Calculated properties

Calculations on NaBF4 (C2221) with PBE yield a formation energy from the elements of -2.92 eV/atom. In the lab, NaBF4 (Cmcm) shows a formation enthalpy of -1774 kJ/mol, or -3.064 eV/atom (single crystal, 298 K).
With r2SCAN, we obtain for Mg3TeS2 (P42/mnm) a formation energy from the elements of -1.40 eV/atom.
With r2SCAN+rVV10, we obtain for ZnLiCsS2 (P4222) a formation energy from the elements of -1.36 eV/atom.
With r2SCAN, we obtain for AuAg (R-3m) an elastic shear modulus of 27 GPa and a Young modulus of 75 GPa.
Calculations on Be3As2 (I41/acd) with r2SCAN yield a density ρ of 3.96 g/cc, a decomposition energy (negative if stable) of -28 meV atom⁻¹ and an E_coh of 3.60 eV/atom.
With a learned potential, which relaxed it where DFT didn't, we obtain for Cs2Rh3Nb3Te12 (Pm) an average atomic volume at the MLIP-relaxed geometry of 33.41 A^3/atom, a formation energy E_f from a purely MLIP-based relaxation of -0.627 eV/atom and an energy relative to competing phases after MLIP-only relaxation of 29 meV atom⁻¹.
With r2SCAN, we obtain for NbLaBa2O6 (R-3) a density ρ of 6.18 g/cc and an E_coh of 6.44 eV/atom.
Calculations on Si16Sb6As32Te9 (P-3) with r2SCAN+rVV10 yield a magnetic moment per atom of 0.00 Bohr magnetons per atom.
With r2SCAN+D4, we obtain for SBrF6B (P21/m) a volume per atom of 15.4 A^3/atom.
With PBE, we obtain for Hf5Fe2O13 (Cm) a maximum atomic magnetic moment μ_max of 3.61 μB, a net magnetization of 0.00 T and an energy gain of the FM state over the most stable alternative spin configuration of -153 meV per magnetic atom.
Calculations on Si2BON3 (Ima2) with r2SCAN yield a magnetic moment per atom of 0.00 Bohr magnetons per atom.
Calculations on GaOsW6 (Pm-3) with r2SCAN yield a density ρ of 18.24 g/cc, an E_coh of 7.26 eV/atom and a density of states at the Fermi level of 1.03 per eV per atom.
With r2SCAN+rVV10, we obtain for Ti2ZrN3I3 (P21/m) a density ρ of 5.09 g/cc and an E_coh of 5.31 eV/atom.
With r2SCAN+U, we obtain for CaCoO2 (P-421m) a maximum atomic magnetic moment μ_max of 2.48 μB, a net magnetization of 0.00 T and an energy gain of the FM state over the most stable alternative spin configuration of -78 meV per magnetic atom.
With HSE06, we obtain for TcSr2NaH6 (Fm-3m) a theoretical smallest direct band-gap energy Eg,dir of 2.77 eV.
With PBE, we obtain for PtSmGe (Imm2) a volume per atom of 20.6 A^3/atom.
With r2SCAN+rVV10, we obtain for Bi2Au2AgK3 (C2/m) a Debye-averaged speed of sound of 1.42 km s⁻¹, a longitudinal sound velocity along the fastest direction of 2.66 km s⁻¹, a minimum acoustic velocity v_min over all propagation directions of 0.95 km s⁻¹, a Zac (polycrystalline) of 16.7 MRayl and a Cahill minimum thermal conductivity κ_min at 300 K of 0.28 W/m-K.
With r2SCAN+rVV10, we obtain for layered perovskite MgRb2F4 an elastic shear modulus of 23 GPa and a Young modulus of 60 GPa.
Calculations on PbSbO2Cl (Cmcm) with r2SCAN+rVV10 yield a theoretical energy band gap of 2.29 eV.
With r2SCAN+rVV10, we obtain for beta-AlAgO2 a volume per atom of 12.6 A^3/atom. Experiment gives it a volume of 12.73 Å³/atom (diffraction).
Calculations on Cs2KZn3As3 (P-62m) with r2SCAN+rVV10, from the elastic constants yield a compressional wave speed in the polycrystal of 3.77 km s⁻¹, a transverse elastic wave velocity vt of the polycrystalline material of 2.20 km s⁻¹ and a Debye characteristic temperature from elastic data of 230 K.
With r2SCAN+D4, we obtain for IrTe6Br3 (R-3c) a formation energy from the elements of -0.32 eV/atom.
With r2SCAN+rVV10, we obtain for Al3PtSr (I4mm) a density ρ of 5.87 g/cc, a decomposition energy (negative if stable) of 50 meV atom⁻¹, an E_coh of 4.57 eV/atom and a density of states at the Fermi level of 0.40 per eV per atom.
Calculations on SrCuVS3 (Cmcm) with r2SCAN yield a density ρ of 4.38 g/cc, a decomposition energy (negative if stable) of 56 meV atom⁻¹ and an E_coh of 4.59 eV/atom.